Calculated properties

[PBE] trigonal MnZn4S5 in P3m1, No. 156, -2.4% biaxial strain parallel to (11-20), zero out-of-plane strain: largest single-site spin moment (m_max) = 4.262 μB, total energy per atom referenced to zero strain = 12.47 meV atom⁻¹, average of the two in-plane principal stresses (tension taken as positive) = -4.131 GPa
[PET-MAD-S 1.6+D3(BJ) (machine-learned potential)] orthorhombic SiO2 in Ima2, No. 46: volume = 17.5 Å³/atom [experimental value: SiO2 (P3221): volume = 12.56 Å³/atom (diffraction)]
[SevenNet-0 (machine-learned potential)] cubic Li2O in Fm-3m, No. 225, P = 6 GPa: volume = 7.8 Å³/atom [experimental value: Li2O (Fm-3m) at ambient pressure: volume = 8.19 Å³/atom (diffraction)]
[SevenNet-0+D3(BJ) (machine-learned potential)] hexagonal Ga2SeS in P-6m2, No. 187, P = 1 GPa: volume = 22.4 Å³/atom
[GLLB-SC] Sn3Se4S2, atomically thin sheet, ΔL/L0 = +2% along the in-plane direction orthogonal to a shortest lattice vector, other dimensions clamped: average electron effective mass = 0.36 m0
[r2SCAN] monoclinic Ge3SiO8 in C2/m, No. 12, -1.6% [001] uniaxial strain: unit cell dimension a = 8.761 Å, cell parameter along the b axis = 5.671 Å, lattice constant c = 4.293 Å, ρ_calc = 5.823 g/cm3, mean nearest-neighbour distance = 1.821 Å, shortest bond length from Ge to its first coordination sphere = 1.853 Å
[LDA] SnHf3O8 in P3m1, +0.5% biaxial strain in the (0001) plane: unit cell dimension a = 6.302 Å, lattice constant c = 10.16 Å, ρ_calc = 3.717 g/cm3, mean nearest-neighbour distance = 1.919 Å, shortest bond length from Sn to its first coordination sphere = 1.920 Å, first-shell Sn bond distance (max.) = 1.922 Å
[SevenNet-l3i5 (machine-learned potential)] rhombohedral Ag3Cu3Al2 in R-3m, No. 166: volume = 15.0 Å³/atom